compound; symmetry; system; method; result; experiment
Hg2ZnS3; #36; -; r2SCAN+rVV10; formation energy -0.45 eV/atom; -
HfNb2Mo (310); #225; -; r²SCAN; γ_surf 2.28 J m⁻²; -
In5Bi2Te; I4/mcm; -; r2SCAN+rVV10; net magnetic moment μ 0.00 μB/atom; -
InGaAsP; #25; -; r2SCAN+rVV10; cell volume per atom 23.9 Å^3/atom; -
C6H6ON2S2; #4; -; derived from HSE06, and from the study of self-trapping (r2SCAN+rVV10, with the carrier's self-interaction removed), with any spin-orbit correction; calculated bandgap with any SOC correction, minus the depth of the hole polaron level 2.09 eV; -
NiZnGa; #62; H_{i}; r²SCAN; "E_bind (single H interstitial) -0.56 eV; partial atomic volume of a single added H atom 8.5 Å^3; total magnetic moment of the cell with one extra H atom relative to the pristine cell 0.00 Bohr magnetons"; -
Zr2Pd; #140; -; r²SCAN; formation energy -0.48 eV/atom; -
Hf4PdCu (131); #65; -; r²SCAN; γ_surf 1.84 J m⁻²; -
Hf4PdAg (103); #123; -; r²SCAN; work function Φ 4.03 eV; -
Ba2TeBr2; P-3m1; -; r²SCAN; cell volume per atom 40.6 Å^3/atom; -
Zr3TiMo8O32; #5; -; r2SCANh; net magnetic moment μ 0.00 μB/atom; -
3R β-CuSCN; R3m; -; HSE; calculated E_g^dir 3.76 eV; CuSCN (rhombohedral beta-CuSCN, R3m): smallest direct gap = 3.84 eV (film, UV-vis absorption)
Ga3(NO2)4(NO3)16As (100); #82; -; r2SCAN+rVV10; ionization energy 6.56 eV; -
TeO2; #19; -; HSEsol; net magnetic moment μ 0.00 μB/atom; -
Ca3In2As4; Pnnm; -; r2SCAN+rVV10; "elongation of the Wulff polyhedron 1.03; equilibrium crystal shape (ECS) flatness 1.09; percentage of total facet area from the dominant form in the equilibrium morphology 24 %; mean specific surface energy of the Wulff polyhedron 0.82 J m⁻²; 5 nm particle formation energy -0.873 eV/atom; sphericity of the Wulff shape 0.93"; -
Ag2BeSnS4; #121; -; r2SCAN+rVV10; B_0 70 GPa; -
Bi3In5Se12; #230; -; HSE06+D3; "calculated E_g^dir 2.05 eV; calculated fundamental gap including spin–orbit effects 1.54 eV; ρ 6.64 g/cm3; energy relative to the most stable decomposition products 84 meV atom⁻¹"; -
CaYNi; #63; -; r²SCAN; "shear modulus G 19 GPa; elastic modulus (E) 48 GPa"; -
orthorhombic SrBi2Nb2O9; -; -; an optimally tuned hybrid (PBE-based, with a spin-orbit correction); excess of the minimum direct energy gap over E_g as predicted by the optimally tuned hybrid 0.00 eV; -
ilmenite-type ZnSiO3; #148; -; HSE; calculated E_g^dir 6.17 eV; -
ordered Ge0.5Si0.5O2; #82; -; r²SCAN; formation energy -2.35 eV/atom; -
Li2SrGeS4; #121; -; HSE; formation energy -1.37 eV/atom; -
pyrochlore Mn2In2O7 (110); -; on: anion; r²SCAN; E_ads(H) on an anion -1.87 eV; -
Tl4PbTe3; I4/mcm; -; r2SCAN+rVV10; "shear modulus G 18 GPa; elastic modulus (E) 46 GPa"; -